First-principles data

Formula & Symmetry & System & Theory & Vacuum work function [eV] & experiment \\
\hline
tin antimonide & P4/mmm & (100) surface plane, 15.5 Å thick film & LDA & 4.40 & - \\
RuWO4 & Cmmm & (100) surface plane, 13.5 Å thick film & PBEsol & 5.69 & - \\
protactinium dicarbide & I4/mmm & (001) surface plane, 12.2 Å thick film & r²SCAN & 4.47 & - \\
V2Hf2CN3 & C2/m & (010) surface plane, 6.1 Å thick film & LDA & 3.63 & - \\
Co4ZrCaSi4 & C2/m & (010) surface plane, 5.7 Å thick film & PBEsol & 4.29 & - \\
ReMoS4 & C2/m & nanosheet, thickness 1 layer & r²SCAN & 4.62 & - \\
SnCu3 & P6_3/mmc & (0001) surface plane, 6.4 Å thick film & r²SCAN & 4.64 & - \\
Cu6Ni & - & (001)-oriented film, ≈8-Å-thick layer, film plane {311} in the underlying cubic frame, outermost Cu exchanged for Au & LDA & 5.29 & - \\
Al2NiCo & P4/mmm & (110) surface plane, 4.0 Å thick film & PBE & 4.72 & - \\
AlCuCo & P3m1 & (11-20) surface plane, 6.7 Å thick film & PBE & 4.35 & - \\
CoNi & R-3m & (11-20) surface, 3.7 Å film & r2SCAN+rVV10 & 4.43 & - \\
ordered In0.75Ga0.25Bi & I-42m & (001) surface plane, 4.9 Å thick film & r2SCAN+D3(BJ) & 4.75 & - \\
MoWTa & - & (100)-oriented film, ca. 8 Å thick, in the ordered crystal's own setting, outermost Mo sites occupied by Nb & LDA & 3.66 & - \\
Sc2Al & P63/mmc & (10-10) surface, 16.8 Å film & LDA & 3.32 & - \\
2H-tantalum disulfide & P6_3/mmc & nanosheet, 2-layer slab & r²SCAN & 6.08 & TaS2 (P63/mmc): work function 5.6 eV \\
Al9Nb2Ti & C2/m & (100) surface plane, 13.6 Å thick film & r2SCAN+rVV10 & 4.39 & - \\
HfZrNbN3 & Imm2 & (010) surface, 6.7 Å film & PBEsol & 2.44 & - \\
Ni2Pd3PtSi3 & Amm2 & (010) surface plane, 15.8 Å thick film & PBEsol & 4.78 & - \\
Ga2La & Imma & (001) surface plane, 4.2 Å thick film & vdW-DF-C09 & 2.53 & - \\
Td-tungsten ditelluride & - & nanosheet, thickness 1 layer & rVV10 & 4.48 & WTe2 (Pmn21): work function 4.9 eV ((001) face, laser ARPES) \\
GaCuCoAs & Pmn2_1 & (010) surface plane, 11.5 Å thick film & PBEsol & 4.51 & - \\
PtNi & - & (100)-oriented film, ≈9-Å-thick layer, film plane {111} in the underlying cubic frame, outermost Pt exchanged for Cu & r²SCAN & 4.77 & - \\
hexagonal close-packed aluminum & - & (11-20) surface plane, 15.8 Å thick film & PBEsol & 4.17 & Al (α-Al, fcc, Fm-3m): work function 4.28 eV \\
ε-InAu3 & - & (100) surface plane, 9.4 Å thick film & PBEsol & 4.92 & - \\